{"compound": "CsRb", "space_group": "P4/mmm", "system": "+3% biaxial strain in the (100) plane, other dimensions held", "method": "DFT-r2SCAN", "DOS within ~0.2 eV of E_F [states/eV per atom]": 0.896, "avg. Fermi velocity v_F [10⁵ m/s]": 5.150}
{"compound": "tetragonal YSc3AlN5", "space_group": "I4mm, tetragonal", "method": "DFT-PBEsol", "volume per atom [Å3/atom]": 11.4}
{"compound": "tetragonal ordered PbS0.5Se0.5", "space_group": "P4/mmm, tetragonal", "experiment": "PbS0.5Se0.5 (alloy, Fm-3m): band gap 0.33 eV (300 K)", "method": "DFT-PBEsol", "calculated lowest direct bandgap [eV]": 0.330}
{"compound": "thortveitite-type indium germanate", "method": "DFT-PBEsol", "shortest center-to-vertex distance in the Ge coordination polyhedron [Å]": 1.733, "largest Ge–ligand distance in the first coordination shell [Å]": 1.767}
{"compound": "In2Ga3AlN6", "space_group": "P3m1", "system": "+1.6% biaxial strain in the (11-20) plane", "method": "PBE+D3", "directionally averaged hole effective mass (harmonic mean) [m_0]": 0.300}
{"compound": "FeSi-type RuGe", "system": "ε_biax = -2% in the (111) plane", "method": "SevenNet-0 (machine-learned potential)", "volume per atom [Å3/atom]": 14.4}
{"compound": "cubic LiCdF3", "space_group": "Pm-3m, cubic", "method": "BLYP", "Hill-averaged shear modulus G_H [GPa]": 13.86, "polycrystalline Young's modulus (Hill) [GPa]": 38.13, "elastic tensor component C11 [GPa]": 100.9, "elastic tensor component C12 [GPa]": 26.28, "elastic tensor component C44 [GPa]": 6.08}
{"compound": "rhombohedral NdAl2BO6", "space_group": "R32, rhombohedral", "method": "MACE-MPA-0 (machine-learned potential)", "remark": "not the ground state", "formation enthalpy [eV per atom]": -2.70}